1. cubic perovskite CsCdF3 in Pm-3m: HSE06+D3(BJ) calculated lowest direct bandgap 6.361 eV
2. AlH3 in Pnnm, -3% biaxial strain in the (010) plane: HSE06@PBE calculated lowest direct bandgap 4.696 eV; vs lab value: unstrained AlH3 (R-3c): optical gap = 3.72 eV (powder, UV-vis diffuse reflectance absorption edge)
3. YInAlN3 in P3m1: r²SCAN calculated lowest direct bandgap 2.399 eV
4. Sn2GeSiO8 in Cmm2: HSE calculated lowest direct bandgap 3.586 eV
5. YLuSi2O7 in C2, +2.25% uniaxial strain along [010], other dimensions held: RPBE calculated lowest direct bandgap 5.059 eV
6. ordered HfS₀.₅Se₁.₅ in P3m1, No. 156: HSE06@PBE calculated lowest direct bandgap 2.130 eV; vs lab value: HfS0.5Se1.5 (alloy, P-3m1): band gap = 1.35 eV (300 K, optical absorption edge)
7. copper gallium tungsten oxide CuGaW₂O₈ in C2/c, No. 15, constrained to the CuInW₂O₈ lattice: B3LYP calculated lowest direct bandgap 2.077 eV
8. scandium copper sulfide ScCuS₂ in P3m1, No. 156: r2SCANh calculated lowest direct bandgap 2.476 eV; vs lab value: smallest direct gap = 2.3 eV (optical absorption)
9. Rb₃BrI₂ in P4/mmm, No. 123, constrained to the Cs₃BrI₂ lattice: r²SCAN calculated lowest direct bandgap 4.088 eV
10. indium gallium aluminum oxide In₂GaAlO₆ in P6̄m2, No. 187: HSE calculated lowest direct bandgap 3.513 eV
11. LiCa3MgB3N6 in R-3m, +2.4% biaxial strain in the (0001) plane: GGA-PBEsol calculated lowest direct bandgap 2.557 eV
12. ordered WSe₁.₅Te₀.₅, 2D sheet, ε_biax = -2% in plane: HSE calculated lowest direct bandgap 1.963 eV
13. rutile GeO₂ in P4₂/mnm, No. 136: GW (G0W0 from PBE) calculated lowest direct bandgap 3.107 eV; vs lab value: band gap = 4.6 eV (rutile)
14. ScAlN2 in P3m1, on the lattice of GaAlN2: PW91 calculated lowest direct bandgap 2.831 eV
15. Rb3TaO8 in I-42m: HSE06@PBE calculated lowest direct bandgap 5.646 eV
16. Al₃P₂As in Imm2, No. 44: HSE06@PBE calculated lowest direct bandgap 2.276 eV
17. AgAlSeS in I2₁2₁2₁, No. 24: GGA-PBEsol calculated lowest direct bandgap 1.482 eV
18. GeSn2N4 in Pm: GGA-PBE calculated lowest direct bandgap 0.258 eV
19. gallium selenide GaSe, 2D sheet, -1% uniaxial strain along the shortest lattice vector: HSE06@PBE calculated lowest direct bandgap 2.776 eV
20. Li₆TeO₆ in R3̄, No. 148, (0001) plane strained biaxially by +3.6%: GLLB-SC calculated lowest direct bandgap 5.848 eV
21. GeSb₂Te₄ in R3m, No. 160: r2SCAN+rVV10 calculated lowest direct bandgap 0.283 eV
22. Na₆AsPS₄Se₄ in P1, No. 1, (001) plane strained biaxially by -1%: HSE06@PBE calculated lowest direct bandgap 1.928 eV
23. SrBiO₂I in Cmcm, No. 63: PBE0@PBE calculated lowest direct bandgap 4.995 eV
24. indium scandium oxide In₃ScO₆ in R3, No. 146: PW91 calculated lowest direct bandgap 2.330 eV
25. mercury zinc tin sulfide HgZnSnS₄ in I4̄, No. 82, uniaxially strained by -3% along [110]: PBE+D3 calculated lowest direct bandgap 1.364 eV
26. ordered Zr₀.₅Ti₀.₅O₂ in P4̄m2, No. 115: r2SCAN0 calculated lowest direct bandgap 5.025 eV; vs lab value: Zr0.5Ti0.5O2 (alloy, Pbcn): band gap = 3.65 eV (diffuse reflectance at room temperature)
27. anatase-type SnO2 in I41/amd, -3% uniaxial strain along [110]: HSE06@PBE calculated lowest direct bandgap 3.576 eV; vs lab value: unstrained SnO2 (P42/mnm): band gap = 3.6 eV (0 K)
28. ordered W₀.₂₅Mo₀.₇₅O₃ in Pm, No. 6, (001) plane strained biaxially by +1.2%: DFT-LDA calculated lowest direct bandgap 2.363 eV
29. 2H-AlP: GW (G0W0 from PBE) calculated lowest direct bandgap 3.334 eV; vs lab value: AlP (F-43m): smallest direct gap = 3.56 eV (300 K)
30. diamond cubic Si: PBE0 calculated lowest direct bandgap 3.944 eV; vs lab value: smallest direct gap = 3.3 eV (diamond, 300 K)
31. InGa₂PAs₂ in P3m1, No. 156: PBE+D3(BJ) (remark: doubtful: the gap is so narrow that the bands may be crossed or inverted) calculated lowest direct bandgap 0.016 eV
32. ordered AlP₀.₆₂₅As₀.₃₇₅ in Pm, No. 6: GGA-PBE calculated lowest direct bandgap 1.706 eV